First-principles data

When rock salt vanadium mononitride is calculated with revTPSS, the lattice constant a is 4.110 Å. Experimentally, VN (Fm-3m) has a = 4.139 Å (face centred cubic).
When Eu2ZnGe2OS6 (P-42_1m) is calculated with r2SCAN+rVV10, the lattice constant a is 9.316 Å and the lattice constant c is 6.106 Å. In the lab, it shows a = 9.397, c = 6.159 Å (powder XRD).
We ran PET-OMat (a learned potential that was trained on PBE), at its own relaxed structure and not DFT's on orthorhombic nickel monosilicide (Pnma) and found that its volume is 12.1 Å³ per atom. Experiment gives it a volume of 12.10 Å³/atom (diffraction).
When lacunar spinel AlV4S8 (F-43m) is calculated with revPBE+D3, the volume is 16.2 Å³ per atom.
When zinc blende indium(III) antimonide (F-43m) is calculated with r2SCANh, the elastic constant C33 is 66.9 GPa, the elastic constant C44 is 31.3 GPa and the elastic constant C66 is 31.3 GPa. Experimentally, it has a C44 of 30 GPa (single crystal).
When rock salt yttrium monosulphide is calculated with RPBE, the elastic constant C33 is 209 GPa, the elastic constant C44 is 21.9 GPa and the elastic constant C66 is 21.9 GPa. Experimentally, it has a C44 of 30 GPa.
We ran HSE06+D3 on PdH (palladium monohydride) (Fm-3m) and found that its formation energy is -0.17 eV per atom.
When WAl4 (Cm) is calculated with PBE0, the lattice constant a is 5.242 Å, the lattice constant b is 17.734 Å, the lattice constant c is 5.212 Å and the cell angle β is 99.86 degrees.
When Rb4Ge(P2Se6)2 (Pca21) is calculated with rVV10, the formation energy is -0.52 eV per atom.
When melilite-type Ca2ZnSi2O7 is calculated with DFT-PBE (remark: of the electrons alone, at long wavelengths), the refractive index is 1.74 and the birefringence is 0.0109. As measured, Ca2ZnSi2O7 (P-421m) has a refractive index of 1.669 (hardystonite, at 589 nm, in the basal plane).
We ran hybrid DFT (HSE06) on Ba2YInSe5 (Cmc21) and found that its formation energy is -1.85 eV per atom.
We ran r2SCAN+U, at 300 K with vibrations on hexagonal lutetium manganite (P6_3cm) and found that its volume is 12.1 Å³ per atom. Experimentally, LuMnO3 (P63cm) has a volume of 11.96 Å³/atom (293 K, diffraction).
When CuSO4 (copper sulphate) (Pnma) is calculated with MS2, the formation energy is -1.11 eV per atom. When it is measured, the formation enthalpy is -769.9 kJ/mol, or -1.33 eV/atom (orthorhombic, 298 K).
We ran HSE06+D3 on Ni (Fm-3m) and found that its magnetic moment is 0.84 μB per atom. In experiments on it, the saturation moment per atom is 0.604 μB (extrapolated to 0 K).
When orthorhombic cobalt monophosphide is calculated with rev-vdW-DF2, the elastic constant C33 is 326 GPa, the elastic constant C44 is 116 GPa and the elastic constant C66 is 119 GPa.
We ran r2SCAN+D4 on AlB2-type manganese diboride (P6/mmm) and found that its lattice constant a is 2.996 Å and its lattice constant c is 2.998 Å. In the lab, MnB2 (P6/mmm) shows a = 3.007, c = 3.037 Å (AlB2 type).